Simulation summary

Al₂Co₃Nb in P4/mmm was studied in PBEsol+SOC, where its computed band-gap energy equals 0.0 eV. Within PET-OMAD-S (machine-learned potential), RuY in R3̄m is found to have a formation energy of 0.1 eV/atom. Within MACE-MPA-0 (machine-learned potential), LiAgGe2 in P-6m2 is found to have a lowest ω_opt(Γ) (< 0 if imaginary) of -40.00 1/cm. Zr₄CN₃ in Cmmm was studied in PBEsol, where its electronic density of states near the Fermi level (within about 0.2 eV) equals 0.293 states/eV per atom. Sn₃Si₅C₈ in P3m1 was studied in SOGGA, where its electronic density of states near the Fermi level (within about 0.4 eV) equals 0.186 states/eV per atom. Within MACE-MPA-0 (machine-learned potential), AgCu₂AsSeS₃ in Cm is found to have a compression modulus of 55 GPa. Within HSE06, Os₄O₅ in Cmcm (at the lattice parameters of Fe₄O₅) is found to have an electronic density of states near the Fermi level (within about 0.4 eV) of 0.390 states/eV per atom. Cu₂SO₃ in P2₁/c (biaxial ε_∥ = +1.6%, (010) plane) was studied in PBEsol, where its effective mass of electrons equals 1.71 mₑ. BeCd₇SeTe₇ in R3m was studied in SevenNet-0 (machine-learned potential), where its mean atomic volume equals 34 Å3/atom. Ba₃As₂S₈ in P3̄m1 was studied in PBEsol, where its extinction coefficient κ (λ = 193 nm) equals 2.194. Within r²SCAN, MoWY₂Si₂C in Cm (uniaxially strained by +1% along [001]) is found to have a mean atomic volume of 18 Å3/atom. WCrPd6 in Pmm2 was studied in r²SCAN, where its computed band-gap energy equals 0.0 eV. Within PET-OMAD-S (machine-learned potential), Cs₂Cd₂PBi in P4mm is found to have a C44 of 10.79 GPa, an isotropic Poisson ratio (VRH) of 0.226, a longitudinal sound velocity v_l (polycrystalline) of 2.380 km/s, an isotropic aggregate V_S of 1.417 km/s and a Debye temperature from elastic wave velocities of 146.2 K. AuCaAs in P4/nmm was studied in PBEsol, where its mean atomic volume equals 21 Å3/atom. Within SevenNet-l3i5 (machine-learned potential), Ni₇Nb in P6̄m2 is found to have a mean atomic volume of 12 Å3/atom. Within PBEsol, In2SnSTe2 in P3m1 is found to have an electronic density of states near the Fermi level (within about 0.2 eV) of 0.474 states/eV per atom. Within vdW-DF2, C₅H₄O₃ in P2₁/c (pressure: 8 GPa) is found to have an effective mass of electrons of 2.35 mₑ. Ni₄PdCo₃ in C2/m (biaxial ε_∥ = -2%, (100) plane) was studied in PBEsol, where its lattice constant a equals 8.057 angstrom, its b equals 3.429 angstrom, its unit cell dimension c equals 6.885 angstrom, its calculated density equals 9.992 g cm⁻³, its average nearest-neighbor distance equals 2.398 angstrom and its min. Pd–1NN distance equals 2.498 angstrom. Within rMS-RPBEl, murdochite-type PbCu₆O₈ (pressure: 6 GPa) is found to have a mean atomic volume of 13 Å3/atom. Ni₃Si in Fm3̄m was studied in r²SCAN, where its electronic density of states near the Fermi level (within about 0.2 eV) equals 0.644 states/eV per atom and its average Fermi velocity equals 4.696 10⁵ m/s. Within PBEsol+DMFT, Mn3Cu in Pmmn (-2.25% uniaxial strain along [001], other dimensions held) is found to have a largest long-lived d-shell local moment in the paramagnetic state of 0.754 μB, a largest unscreened (instantaneous) d-shell local moment of 2.197 μB and a quasiparticle mass enhancement of 1.820. Within PET-OMAD-S (machine-learned potential), ZnRh₆Ir in P4/mmm is found to have a Hill shear modulus of 148.6 GPa, a Hill Young's modulus E_H of 373.1 GPa, a C11 of 422.5 GPa, a C12 of 177.4 GPa, a C13 of 176.6 GPa and a C33 of 388.8 GPa. Within BEEF-vdW, Hf7SiC2N2 in Pmm2 is found to have a formation energy of -0.7 eV/atom. Within vdW-DF-cx, NbTiVS₆ in Cm is found to have an electronic density of states near the Fermi level (within about 0.2 eV) of 0.565 states/eV per atom, a spin polarization around the Fermi energy of -0.11 % and a maximum spin magnetic moment on a single atom of 0.951 μB. Within r²SCAN, Al₃VZr₂ in R3̄m (spin-restricted) is found to have an electronic density of states near the Fermi level (within about 0.4 eV) of 0.823 states/eV per atom. Within PBEsol, GaRhCr₃V₃ in R3 (at the lattice parameters of V₃Mo₃RhGa) is found to have a magnetic moment of 0.3 μ_B/atom. Mn3Cu3Se8 in R-3m (spins up-up-down) was studied in HISS, where its maximum spin magnetic moment on a single atom equals 3.703 μB. Be₅Cd₃S₄Se₄ in P3m1 (pressure: 8 GPa) was studied in PBEsol, where its mean atomic volume equals 17 Å3/atom. Within r²SCAN, PtNi₂IrSc₂ in C2/m is found to have a lattice constant a of 8.799 angstrom, a b of 4.836 angstrom, a unit cell dimension c of 5.328 angstrom, a calculated density of 10.89 g cm⁻³ and an average nearest-neighbor distance of 2.601 angstrom. AgCdSbS4 in P1 was studied in PBEsol, where its energy per atom referenced to the I4̄ atomic arrangement equals 70.52 meV/atom. In₂AuIrCd₄ in P6̄m2 was studied in LDA, where its computed band-gap energy equals 0.0 eV. Within PET-MAD-S 1.6 (machine-learned potential), scheelite-type BaMoO4 in I41/a is found to have a mean atomic volume of 17 Å3/atom. Experimentally, it has a volume of 16.67 Å³/atom (298 K, diffraction).